Simulation summary

## Mn4FeGa5 (space group P4/mmm)
DFT-r2SCAN results
atomic volume: 13.8 A^3/atom

## infinite-layer SrFeO2
r²SCAN+U results
mean free path at which the normalized cumulative κ_ph reaches 0.5 at 300 K in r²SCAN+U BTE calculations: 9.3 nm
four-phonon contribution to the total scattering rate of heat-carrying phonons at 300 K (BTE, r2SCAN+U): 8.1 %

## La3BiS6 (space group R-3)
r²SCAN's bands fitted to HSE06's (with spin-orbit coupling) results
HSE06+SOC band gap of the bands used: 2.33 eV

## cubic boron monoarsenide, temperature: 300
DFT-HSE06 results
κ_L along the highest-κ_L direction (BTE, HSE06, 300 K): 1572.22 W/(m K)
HSE06-BTE average κ_lat at 300 K with no isotope scattering: 1873.31 W/(m K)
relative contribution of four-phonon processes to the scattering of heat-carrying modes at 300 K, from the Boltzmann transport equation with HSE06: 23.7 %
thermal-conductivity-weighted median phonon mean free path at 300 K from HSE06 BTE calculations: 1405.7 nm
lattice thermal conductivity κ_a at 300 K (Boltzmann transport, HSE06 hybrid functional): 1572.22 W/(m K)
phononic thermal conductivity κ_ph parallel to the crystallographic b axis at 300 K from the BTE at the HSE06 level: 1572.22 W/(m K)
observed: thermal conductivity 1180 W/(m K) (zincblende, single crystal, 298 K, isotopically pure 11B, highest of many spots, time-domain thermoreflectance)

## orthorhombic Ge2N3H (space group Cmc21, #36)
DFT-r2SCAN results
total magnetic moment per atom: 0.00 μB per atom

## orthorhombic Y3Co2Ge7 (space group Cmmm, #65)
DFT-r2SCAN results
total magnetic moment per atom: 0.00 μB per atom

## rhombohedral tellurium(VI) oxide (space group R-3c, #167)
DFT-HSE06 results
calculated VBM–CBM gap: 2.93 eV
observed: band gap 3.1 eV (reanalysis of a published diffuse reflectance spectrum)

## tetragonal Cu5Zn2Si (space group I4/mmm, #139)
DFT-r2SCAN results
bulk modulus: 147 GPa

## monoclinic Ba3Ca2Si2N6 (space group C2/c, #15)
DFT-r2SCAN results
maximum directional lattice thermal conductivity at 300 K from the Boltzmann transport equation with r2SCAN: 2.89 W/(m K)

## tetragonal Cu3AsTe4 (space group I-42m, #121)
r²SCAN, with independent particles results
thin-film extinction coefficient (k) at λ = 193 nm: 2.06
index of refraction of the film at 193 nm: 1.58

## tetragonal Ti4TaN5 (space group I4/m, #87)
phonons alone in r²SCAN, at 300 K results
electron mean free path λ at 300 K (r2SCAN): 3.0 nm

## rhombohedral ordered Ga0.5Al0.5Sb0.5As0.5 (space group R3m, #160)
r²SCAN+rVV10, harmonic results
square root of the one-axis MSD of antimony atoms at 298 K from vdW-corrected r²SCAN: 0.0967 angstrom

## tetragonal calcium wolframate
r²SCANh results
calculated direct band gap: 5.53 eV
crystal density: 6.16 g/cm3
energy relative to competing phases: -138 meV per atom
observed: density 6.1 g/cm³ (scheelite, single crystal)

## orthorhombic ordered Hg0.25Zn0.75Se (space group Pmn21, #31)
strained cells' levels (r²SCAN, without spin-orbit coupling) results
deformation potential E_def of the valence band: 2.2 eV

## orthorhombic calcium metagermanate perovskite, (111) slab
DFT-r2SCAN results
surface energy per unit area: 1.19 J/m^2

## 1:2 ordered perovskite barium magnesium tantalum oxide
DFT-r2SCAN results
remark: without LO-TO splitting
highest Γ-point phonon frequency: 811 cm^-1

## tetragonal K2HgSnTe4 (space group I-42m, #121)
r²SCAN, on the structure from HSEsol results
ε_∞ (r2SCAN): 7.88

## orthorhombic bismuth orthoniobate
DFT-r2SCAN results
crystal density: 7.24 g/cm3
energy relative to competing phases: -38 meV per atom
cohesive energy of the solid: 5.65 eV atom⁻¹
observed: BiNbO4 (phase not stated): density 7.297 g/cm³ (from XRD lattice parameters)

## monoclinic Bi2AsS2 (space group C2/m, #12)
r²SCAN+rVV10 results
shear modulus of elasticity: 23 GPa
Young's modulus: 57 GPa

## Ca2Ni3O8 (space group C2/m), element: O, site: O2
the Bethe-Salpeter equation for an X-ray absorption spectrum (on r²SCAN's bands) results
remark: at one of O's 3 sites
O K-edge XANES first-peak cross section (BSE): 3.86 Mb

## cubic Ag4(SO4)Se (space group P213, #198)
DFT-r2SCAN results
shear modulus of elasticity: 16 GPa
Young's modulus: 43 GPa

## Ti5Nb2O14 (space group Cmmm)
HSEsol results
remark: the magnetic order is undecided
largest local moment: 0.62 Bohr magnetons
J_s: 0.00 T
lowest energy among non-FM spin configurations, referenced to FM: -3 meV per magnetic atom

## cubic ThRh3C (space group Pm-3m, #221)
DFT-r2SCAN results
ΔE_f: -0.44 eV atom⁻¹

## cubic Fe3Co4Al (space group Im-3m, #229), (110) slab
DFT-r2SCAN results
surface energy per unit area: 2.64 J/m^2

## tetragonal ordered InSb0.5P0.5 (space group I-42d, #122)
AMSET without the carriers' screening of phonons (r²SCAN's bands fitted to HSE06's, with spin-orbit coupling) results
polar optical phonon scattering rate of electrons in the pure crystal at 900 K: 22.4 per ps

## rhombohedral Sr2PCl (space group R-3m, #166)
r²SCAN+rVV10 results
atomic volume: 29.5 A^3/atom

## orthorhombic Sr3Ga2N4 (space group Pnna, #52)
DFT-r2SCAN results
total magnetic moment per atom: 0.00 μB per atom

## tetragonal ordered Mg0.5Zn0.5S (space group P-4m2, #115)
r²SCAN with the gap of HSE06, with independent particles results
thin-film extinction coefficient (k) at λ = 633 nm: 0.00
index of refraction of the film at 633 nm: 2.18

## hexagonal NaNbS2 (space group P63/mmc, #194)
DFT-r2SCAN results
crystal density: 4.21 g/cm3
energy relative to competing phases: 6 meV per atom
cohesive energy of the solid: 4.77 eV atom⁻¹

## hexagonal LaY3Se4 (space group P63/mmc, #194)
phonons alone in r²SCAN, at 300 K results
electron mean free path λ at 300 K (r2SCAN): 3.5 nm

## rhombohedral Sb2TeS2 (space group R-3m, #166)
strained cells' levels (r²SCAN, without spin-orbit coupling) results
electron deformation potential: 3.4 eV

## monoclinic Sb2OSe2 (space group C2/m, #12)
DFT-HSE06 results
calculated VBM–CBM gap: 1.42 eV